Crystal & Symmetry & System & Functional & Calculated band gap E$_{g}$ [eV] & measured \\
\hline
BaCu$_{2}$HfS$_{4}$ & No. 23 & uniaxial [100] strain of -2.4% & WC & 1.4 & - \\
CdMg$_{4}$SSe$_{4}$ & No. 119 & - & HSE06 & 3.0 & - \\
Ta$_{3}$NbC$_{2}$N$_{2}$ & No. 25 & - & PBEsol+SOC & 0.0 & - \\
Hg$_{2}$Zn$_{3}$S$_{2}$Te$_{3}$ & No. 160 & biaxial ε$_{∥}$ = -0.5%, (10-10) plane & r²SCAN+rVV10 & 0.0 & - \\
α-SnS & Pnma & +2.4% biaxial strain in the (010) plane & LDA & 1.0 & unstrained SnS (orthorhombic, Pnma): band gap 1.07 eV (ceramic) \\
ZnFeSb & No. 129 & constrained to the CuFeSb lattice & HSE06 & 0.0 & - \\
In$_{2}$GaAl$_{2}$P$_{3}$Sb$_{2}$ & No. 8 & - & PBEsol & 0.3 & - \\
Ba$_{3}$Ga$_{2}$WO$_{9}$ & No. 164 & constrained to the Ba$_{3}$In$_{2}$WO$_{9}$ lattice & HISS+SOC & 4.6 & - \\
Y$_{6}$Sb$_{3}$AsSe$_{2}$ & No. 5 & - & HSE12s & 0.0 & - \\
Cu$_{2}$Ga$_{2}$GeO$_{6}$ & No. 12 & under an applied pressure of 9 GPa & rSCAN & 1.5 & - \\
Zr$_{2}$TeSe & No. 74 & - & HSE06+D3(BJ) & 0.0 & - \\
SrY$_{2}$F$_{8}$ & No. 12 & - & HISS & 10.6 & - \\
Cu7In & Fm-3m & - & revTPSS & 0.0 & - \\
AlAsO$_{4}$ (aluminium arsenate) & No. 65 & - & ωB97X & 8.8 & - \\
Sr$_{2}$CoIrIn$_{4}$ & No. 38 & - & v2-sregTM & 0.0 & - \\
BaSb$_{2}$Al$_{2}$O$_{7}$ & No. 155 & uniaxial [11-20] strain of -2.4% & HSE06 & 4.4 & - \\
GeSiO4 & Cmmm & +4.5% shear strain between [001] and [100] & PBEsol0 & 5.9 & - \\
Ca$_{2}$Ti$_{2}$SnSiO$_{10}$ & No. 5 & (010) biaxial strain, ε$_{∥}$ = +2.25%, ε$_{⊥}$ = 0 & HSE06 & 4.3 & - \\
Ta$_{2}$V$_{3}$Cr & No. 166 & constrained to the Zr$_{2}$V$_{3}$Cr lattice & HSE06 & 0.0 & - \\
Li$_{2}$HgGeS$_{2}$Se$_{2}$ & No. 5 & - & PBEsol & 1.3 & - \\
CaY$_{2}$Ru & No. 123 & - & optB88-vdW & 0.0 & - \\
AlB$_{3}$N$_{4}$ & No. 115 & - & HSE06 & 4.8 & - \\
ZrAuIn & No. 216 & constrained to the TiAuIn lattice & HSE06 & 0.8 & - \\
Mo$_{5}$Al & No. 10 & - & SCAN+rVV10 & 0.0 & - \\